Simulation summary

BeCdO2 [Pmn21] was studied in r2SCAN+D3(BJ), where its V/N equals 10.1 Å³ per atom.

Al6PAs2Sb3 [P3m1] (+0.75% biaxial strain parallel to (0001)) was studied in r²SCAN, where its energy relative to the unstrained structure equals 1.304 meV per atom and its average in-plane stress (tensile positive) equals 1.078 GPa.

BSi2Sb [I-42d] was studied in PET-OMAD-S (machine-learned potential), where its bulk modulus equals 94 GPa.

Experiment gives unstrained VPt3 (Pm-3m) a volume of 14.49 Å³/atom (diffraction). Within r²SCAN, VPt3 [Pm-3m] (ε_[111] = +2%, uniaxial) is found to have a V/N of 15.0 Å³ per atom.

CoSc2 [I4/mcm] was studied in SevenNet-0 (machine-learned potential) (remark: without LO-TO splitting), where its highest Γ-point phonon frequency equals 162 cm⁻¹.

Experimentally, unstrained ZnAs2 (monoclinic, P21/c) has a band gap of 1.05 eV (exciton optical spectroscopy). ZnAs2 [I4122] (on the lattice of CdAs2) was studied in HSE, where its computed bandgap energy equals 0.45 eV.

As measured, Cu2ZnSnS4 (I-4) has a formation enthalpy of -467.6 kJ/mol. copper zinc tin sulfide (Cu2ZnSnS4) [I-42m] was studied in GGA-PBEsol, where its formation energy equals -0.49 eV atom⁻¹.

L13 Pt3Cu was studied in r²SCAN, where its electron-phonon resistivity at 300 K equals 6.1 μΩ-cm.

YScCS [P63mc] was studied in mBEEF, where its computed Eg^dir equals 0.904 eV.

Ba2Cu2HfSe4S [Cm] was studied in GGA-PBEsol, where its V/N equals 23.5 Å³ per atom.

Ir2ZnSi [P4/mmm] was studied in r2SCAN+SOC, where its V/N equals 13.3 Å³ per atom.

Within PET-OMAD-S (machine-learned potential), MoWO6 [Pma2] is found to have a V/N of 14.0 Å³ per atom.